Calculated properties

With rev-vdW-DF2, we obtain for Co1 O2 S1 Y1 (Pmm2, #25) (pressurized to 4.5 GPa) a cell volume per atom of 12 Å³ per atom.
Calculations on HfZrO4 (P21/m) (-1.2% biaxial strain in the (010) plane) with DFT (PBE) yield a cell volume per atom of 11 Å³ per atom.
Calculations on Cd3 Pb1 Se2 Te2 (Pm, #6) with DFT (PBE) yield a cell volume per atom of 35 Å³ per atom.
In experiments on Fe3Pd (Pm-3m), the volume is 13.91 Å³/atom (diffraction). With SevenNet-l3i5 (machine-learned potential), we obtain for L12-ordered Fe3Pd a cell volume per atom of 13 Å³ per atom.
Calculations on Ti2SiGe (Pmmm) (-1.5% biaxial strain in the (001) plane) with DFT (PBE) yield a cell volume per atom of 15 Å³ per atom.
In experiments on AgCl (Fm-3m), the volume is 21.33 Å³/atom (diffraction). With DFT (PBEsol), we obtain for silver monochloride (AgCl) (I4_1/amd, #141) a cell volume per atom of 23 Å³ per atom.
Calculations on As1 In2 Sb1 (P3m1, #156) with DFT (PBEsol) yield a cell volume per atom of 31 Å³ per atom.
With PET-MAD-S 1.6 (machine-learned potential), we obtain for C6 Pb1 Si5 (P3m1, #156) (+1.6% (10-10) biaxial strain) a cell volume per atom of 12 Å³ per atom.
In the lab, Sr (Fm-3m) shows a volume of 56.32 Å³/atom (diffraction). With rev-vdW-DF2, we obtain for hcp Sr (P63/mmc) a cell volume per atom of 55 Å³ per atom.
Measurements on WO2 (P21/c) find a volume of 11.09 Å³/atom (diffraction). With DFT (PBE), we obtain for rutile tungsten(IV) oxide (P4_2/mnm, #136) a cell volume per atom of 11 Å³ per atom.
As measured, YAlO3 (P63/mmc) has a volume of 12.34 Å³/atom (diffraction). With DFT (PBE), we obtain for yttrium monoaluminate (YAlO3) (I4/mcm, #140) a cell volume per atom of 10 Å³ per atom.
With DFT (PBE), we obtain for K4Cd2CS2 (P4/mmm) (at 1.5 GPa) a cell volume per atom of 26 Å³ per atom.
With r2SCAN meta-GGA, we obtain for Ga4 N6 Sc1 Y1 (Cm, #8) (-1.6% (100) biaxial strain) a cell volume per atom of 13 Å³ per atom.
With MACE-MPA-0 (machine-learned potential), we obtain for Co1 Cu1 Ni1 (P3m1, #156) (under uniaxial strain of -2.4% in the [11-20] direction) a cell volume per atom of 11 Å³ per atom.
Calculations on Ti4CN (I-4m2) (+0.5% biaxial strain in the (001) plane) with PET-MAD-S 1.6 (machine-learned potential) yield a cell volume per atom of 13 Å³ per atom.
Calculations on SrInMnO4 (Pnma) with PBE+U yield a cell volume per atom of 16 Å³ per atom.
Experiment gives ZnV2O6 (C2) at ambient pressure a volume of 11.07 Å³/atom (diffraction). Calculations on brannerite-type zinc metavanadate (C2/m, #12) (pressurized to 6 GPa) with DFT (PBEsol) yield a cell volume per atom of 10 Å³ per atom.
With rigid-ion Morse (force field), we obtain for Ge1 O4 Si1 (Cc, #9) (+2% (100) biaxial strain) a cell volume per atom of 16 Å³ per atom.
Calculations on Ag1 Co1 F6 K2 (Fm-3m, #225) with DFT (PBE) yield a cell volume per atom of 16 Å³ per atom.
Calculations on Al1 B1 N2 (R3m, #160) (-1% (0001) biaxial strain) with DFT (PBEsol) yield a cell volume per atom of 8 Å³ per atom.
Calculations on Cd1 O4 Pd1 Sr2 (P4/mmm, #123) with SevenNet-0 (machine-learned potential) yield a cell volume per atom of 19 Å³ per atom.
With PET-OMat-S (machine-learned potential), we obtain for C1 Ge1 Si2 (P6_3mc, #186) a cell volume per atom of 15 Å³ per atom.
With PET-OMat-S (machine-learned potential), we obtain for Nb1 O8 Ti2 V1 (Immm, #71) a cell volume per atom of 11 Å³ per atom.
With vdW-DF-cx, we obtain for As1 Cd1 Cl1 Pb1 (P3m1, #156) a cell volume per atom of 27 Å³ per atom.